formula & symmetry & system & method & remark & result & experiment \\
\hline
RhSbS & Pmn2$_{1}$ & +1.5% [100] uniaxial strain, lateral dimensions fixed & r²SCAN & - & energy difference ΔE with respect to the unstrained lattice 2.424 meV atom⁻¹; uniaxial tensile stress (negative in compression) 2.841 GPa & - \\
ScCr$_{2}$AlO$_{6}$ & R3 & +1.6% [0001] uniaxial strain, lateral dimensions fixed & PBEsol & - & largest local magnetic moment (spin contribution) 2.811 Bohr magnetons; MAE per atom (> 0 for easy axis) -0.003 meV atom⁻¹; E$_{MCA}$/V (easy axis positive) -0.042 MJ/m³; orbital magnetic moment of the most magnetic element -0.029 Bohr magnetons; energy difference ΔE with respect to the unstrained lattice 2.229 meV atom⁻¹; uniaxial tensile stress (negative in compression) 5.071 GPa & - \\
Mn2C & Pnnm & spins parallel & PBEsol & - & net magnetic moment μ 0.9 μ_B/atom & - \\
Ag2CaBr4 & C2/m & - & r²SCAN & - & a 12.86 angstrom; lattice parameter b 4.391 angstrom; unit-cell edge length c 7.640 angstrom; crystal density 4.533 g/cm3; mean nearest-neighbour (NN) spacing 2.675 angstrom; conventional unit-cell parameter β 102.3 deg & - \\
Sc3InO6 & R3 & - & TM & doubtful & hole effective mass (harmonic mean over directions) 2.353 m₀ & - \\
Mn$_{2}$Cd$_{5}$Ga & Pbam & keeping the Mn$_{2}$Zn$_{5}$Ga lattice & PET-OMat-S (machine-learned potential) & - & G$_{H}$ 71.02 GPa; Hill Young's modulus E$_{H}$ 197.1 GPa; VRH Poisson's ratio 0.387; longitudinal acoustic velocity (polycrystalline average) 5.884 km/s; polycrystalline shear wave velocity 2.523 km/s; Debye characteristic temperature from elastic data 353.9 K & - \\
KPrS2 & R-3m & - & HSE06 & - & DOS within ~0.2 eV of E$_{F}$ 0.652 states/eV per atom; electron spin polarization in an energy window around E$_{F}$ 100 %; largest local magnetic moment (spin contribution) 2.043 Bohr magnetons & - \\
Ba$_{2}$LaCoO$_{6}$ & Fm$\bar{3}$m & - & r²SCAN & - & mean atomic volume 15 A^3/atom & - \\
SiO$_{2}$ & C2/m & - & PBEsol+D3(BJ) & - & calculated bandgap 5.7 eV & SiO2 (phase not stated): band gap = 9.0 eV (indirect) \\
V$_{2}$GaB & P6$_{3}$/mmc & keeping the V$_{2}$GaC lattice & r²SCAN & - & DOS within ~0.2 eV of E$_{F}$ 0.311 states/eV per atom & - \\
C6H7NO3 & P21/m & at 6 GPa & PET-OMAD-S+D3(BJ) (machine-learned potential) & - & mean atomic volume 7 A^3/atom & C6H7NO3 (P21/m) at ambient pressure: volume = 9.54 Å³/atom (200 K, diffraction) \\
Ta$_{2}$Se$_{5}$ & C2/c & - & LDA & doubtful: it includes the strain energy of another functional's geometry & E$_{f}$ -0.5 eV/atom & - \\
BaSr$_{2}$FeO$_{5}$ & Immm & AFM, alternating (001) planes & HSE06 & - & largest local magnetic moment (spin contribution) 2.571 Bohr magnetons & - \\
Sc$_{5}$C$_{3}$N & P6$_{3}$mc & - & r²SCAN & - & crystal density 3.237 g/cm3; mean nearest-neighbour (NN) spacing 2.142 angstrom; a 3.749 angstrom; unit-cell edge length c 23.17 angstrom & - \\
C$_{6}$H$_{6}$In$_{2}$F$_{2}$O$_{4}$ & P$\bar{1}$ & - & r2SCAN+D4 & doubtful & hole effective mass (harmonic mean over directions) 3.467 m₀ & - \\
GeO$_{2}$ & C2/m & ε_[001] = +0.5%, uniaxial & HSE06 & - & effective mass of electrons 0.50 m₀ & - \\
Nb4ZnC2As & P-6m2 & - & PBEsol & - & mean atomic volume 14 A^3/atom & - \\
trigonal BiGaWO6 & P312 & - & DD-r2SCANH & - & calculated bandgap 3.0 eV & - \\
Fe2CoB2 & P4/mbm & - & PBEsol & - & Hill Young's modulus E$_{H}$ 331.7 GPa; elastic stiffness constant C$_{11}$ 399.3 GPa; elastic stiffness constant C$_{12}$ 195.2 GPa; elastic stiffness constant C$_{13}$ 228.0 GPa; elastic stiffness constant C$_{33}$ 331.2 GPa; elastic stiffness constant C$_{44}$ 210.8 GPa & - \\
FeSi-type RuSi & - & (111)-plane biaxial strain: +0.75% & PBEsol+DMFT & - & largest local d moment surviving at long times in the paramagnet 0.055 Bohr magnetons; maximum equal-time d-shell moment 1.421 Bohr magnetons & - \\
TlIrS2 & P63/mmc & - & PBEsol & - & compression modulus 75 GPa & - \\
Ba$_{3}$Mg$_{2}$Cu$_{2}$Bi$_{4}$ & P$\bar{3}$m1 & (0001)-plane biaxial strain: +1% & r²SCAN & - & a 4.834 angstrom; unit-cell edge length c 17.76 angstrom; crystal density 6.579 g/cm3; mean nearest-neighbour (NN) spacing 3.066 angstrom; minimum first-shell coordination distance d$_{min}$ of Ba 3.565 angstrom; longest Ba–neighbour distance in the first coordination sphere 3.659 angstrom & - \\
GeSi$_{2}$ & P6$_{2}$22 & - & r²SCAN & - & DOS within ~0.2 eV of E$_{F}$ 0.350 states/eV per atom & - \\
ScMnAsO & P4/nmm & up-up-down-down spin configuration & r²SCAN & doubtful: it includes the strain energy of another functional's geometry & relative total energy (ferromagnetic start = 0) -172.3 meV per Mn atom & - \\
FePd$_{2}$Ga & P4/mmm & - & PBEsol & without LO-TO splitting & highest-frequency Γ mode without LO–TO splitting 232 cm^-1 & - \\
Al$_{2}$GaPAs$_{2}$ & Imm2 & sheared by +2.25% between the [100] and [001] axes & PBEsol & doubtful: the differences between the cells may be largely numerical noise or rounding & effective mass of electrons 0.32 m₀ & - \\
GeCu3O4 & Pc & - & r²SCAN & - & calculated bandgap 0.0 eV & - \\
HfVS3Te & P3m1 & - & r²SCAN & doubtful: it includes the strain energy of another functional's geometry & E$_{f}$ -1.3 eV/atom & - \\
CdZnS$_{2}$ & Amm2 & - & r²SCAN & - & median ħω of optical transitions 5.480 eV & - \\
L12 Fe$_{3}$Ge & - & ε_[001] = -2%, uniaxial & WC & - & net magnetic moment μ 1.5 μ_B/atom & unstrained Fe3Ge (cubic, Pm-3m): saturation moment per atom = 1.65 μB \\
ZrFePd$_{2}$ & I4/mmm & - & SevenNet-l3i5 (machine-learned potential) & - & G$_{H}$ 50.00 GPa; Hill Young's modulus E$_{H}$ 137.1 GPa; elastic stiffness constant C$_{11}$ 208.4 GPa; elastic stiffness constant C$_{12}$ 158.9 GPa; elastic stiffness constant C$_{13}$ 147.0 GPa; elastic stiffness constant C$_{33}$ 281.2 GPa & - \\
Mg3TeSe2 & Immm & +2% biaxial strain in the (010) plane & r²SCAN & - & calculated direct band gap 1.321 eV & - \\